Simulation summary

Ga3LiAs2Se2 (P-4m2) | DD-r2SCANH with spin-orbit coupling | calculated band gap Eg 1.83 eV
CaLi16Na6P8 (Fm-3m) | r2SCAN+rVV10 | density ρ 1.88 g/cm3 | energy of cohesion 2.76 eV per atom
RhMg2As (P63/mmc) | DFT (r2SCAN) | formation energy from the elements -0.53 eV per atom
NF3 (R-3) | a learned potential, harmonic, on a structure that the potential relaxed and DFT didn't | lowest Γ-point optical phonon frequency from a machine-learned potential (negative if imaginary) -35 1/cm | maximum phonon frequency at Γ from a machine-learned interatomic potential (no NAC) 1055 1/cm | lowest vibrational wavenumber among modes that double the unit cell (machine-learned force field, negative when imaginary) -36 1/cm | frequency of the most unstable phonon mode with a machine-learned interatomic potential (negative, or 0 if all modes are stable) -36 1/cm | phonon ω_max (MLIP) 1062 1/cm
geikielite (TiMgO3) (R-3) | r2SCAN with the gap of HSE06, with independent particles | highest principal refractive index n_max (λ → ∞) 2.10 | single-oscillator energy E0 8.4 eV
TmLa3 (Pm-3m) | r2SCAN, quasi-harmonic to first order | αV/3 at 300 K (r2SCAN) 7.3 ppm/K | mean αL (r²SCAN, 300–1000 K) 8.0 ppm/K | average Grüneisen parameter at 300 K (r2SCAN) 0.51 | (∂P/∂T)_V at 300 K (r2SCAN) 0.61 MPa/K
C16 Zr2Ni (I4/mcm), no spin | DFT (r2SCAN) | volume 18.3 A^3/atom; vs lab value: Zr2Ni (I4/mcm): volume = 18.32 Å³/atom (diffraction)
Li4Zn5In2SnN8 (P-42m) | hybrid DFT (HSE06) | magnetization M 0.00 Bohr magnetons per atom
ZnCaO2 (R-3m) | DFT (r2SCAN) | formation energy from the elements -2.33 eV per atom
SrSnS2 (Pm) | r2SCAN+rVV10 | density ρ 4.46 g/cm3 | E_compound − E_competing phases 17 meV per atom | energy of cohesion 4.39 eV per atom
MoOF4 (P4/n), window: 700 1400 | HSE06+D3 | position of the strongest Raman peak between 700 and 1400 cm⁻¹ (HSE06) 1031 1/cm | HSE06-calculated scattering efficiency S of the strongest Raman band in the 700–1400 cm⁻¹ region 193.6 10⁻⁹ per cm and steradian | HSE06 Raman efficiency summed over all non-longitudinal modes between 700 and 1400 cm⁻¹ 247.8 10⁻⁹ per cm and steradian | HSE06 peak area of the strongest Raman mode in the 700–1400 cm⁻¹ region, normalized to the area of the entire spectrum 52 % | frequency of the highest optical mode at Γ calculated with the HSE06 hybrid functional, neglecting LO–TO splitting 1036 1/cm
SnHg2S2Br2 (P21/c) | r2SCAN+rVV10 with independent particles and HSE06's gap, where absorption reaches 1 per μm (remark: by direct transitions alone, 0.26 eV above the indirect gap) | E(α = 1 μm⁻¹) 2.95 eV
NbFeCa2O6 (R3) | r2SCAN+U | maximum local moment m_max 3.97 μB | magnetic polarization J 0.00 T | FM stabilisation energy against the most favourable competing order -19 meV per magnetic atom
Mo7TaK8O24 (P4/mmm) | r2SCAN, from the optical spectrum | intraband plasma energy ħω_p 4.03 eV
La3Tl2KSe6 (P-3m1), temperature: 300 | hybrid DFT (HSE06) | largest principal value of the lattice thermal conductivity tensor at 300 K (HSE06, phonon BTE) 1.34 W m⁻¹ K⁻¹ | Tr(κL)/3 of the isotope-pure crystal at 300 K from the phonon Boltzmann equation with HSE06 1.07 W m⁻¹ K⁻¹ | 4ph share of heat-carrying phonon scattering at T = 300 K in HSE06 18 % | phonon MFP at 50% of cumulative κL at 300 K from the HSE06 Boltzmann transport equation 5.3 nm | HSE06 lattice thermal conductivity in the a direction at 300 K from the phonon BTE 1.34 W m⁻¹ K⁻¹ | κL along b at 300 K (BTE, HSE06) 1.34 W m⁻¹ K⁻¹
AlAs (P42/mnm) | r2SCAN+rVV10 | incompressibility 69 GPa; vs lab value: AlAs (F-43m): bulk modulus = 77.2 GPa
Sc4AsTe3 (Cmmm) | DFT (r2SCAN) | magnetization M 0.00 Bohr magnetons per atom
YOI (Imm2) | r2SCAN+rVV10 | calculated smallest direct band-gap energy Eg,dir 3.88 eV
TaLaO4 (P2/c) | hybrid DFT (HSE06) | calculated smallest direct band-gap energy Eg,dir 5.82 eV
In2IF2 (I4/mmm) | r2SCAN+rVV10 | volume 21.4 A^3/atom
delta-TaN(100) slab (Fm-3m) | DFT (r2SCAN) | work function 2.85 eV; vs lab value: TaN (phase not stated): work function = 4.3 eV (film, approximate, gate metal)
Al3Ga2SeI9 (P1) | DFT (r2SCAN) | modulus of rigidity 3 GPa | elastic modulus 7 GPa
Sn4Ni3 (C2/m) | DFT (r2SCAN) | volume 17.7 A^3/atom; vs lab value: volume = 17.86 Å³/atom (diffraction)
rhombohedral LaAlO3 (R-3c) | an optimally tuned hybrid (PBE-based) | tuned fraction of short-range exact exchange 28.1 % | position variance ⟨r²⟩ − ⟨r⟩² of the tuning Wannier function 1.42 Å²
ScAl6N7 (P63) | DFT (r2SCAN) | volume 10.9 A^3/atom
MoRbSbO6 (Ima2) | DFT (r2SCAN) | incompressibility 88 GPa
ZnBi3PbLi3Cl16 (P2) | an optimally tuned hybrid with spin-orbit coupling | calculated band gap Eg 4.11 eV
epsilon-NbN(10-13) slab (P63/mmc) | DFT (r2SCAN) | surface formation energy 1.81 J/m^2
Tl3GeO6 (Cmc21) | DFT (r2SCAN) | calculated band gap Eg 0.00 eV
TiO2-II (Pbcn) | r2SCANh | formation energy from the elements -3.36 eV per atom; vs lab value: TiO2 (phase not stated): formation enthalpy = -944.7 kJ/mol (298 K)
MoTl3F6 (C2/m) | DFT (r2SCAN) | volume 19.1 A^3/atom
NaGeTaO5 (C2/c) | r2SCAN+rVV10 | magnetization M 0.00 Bohr magnetons per atom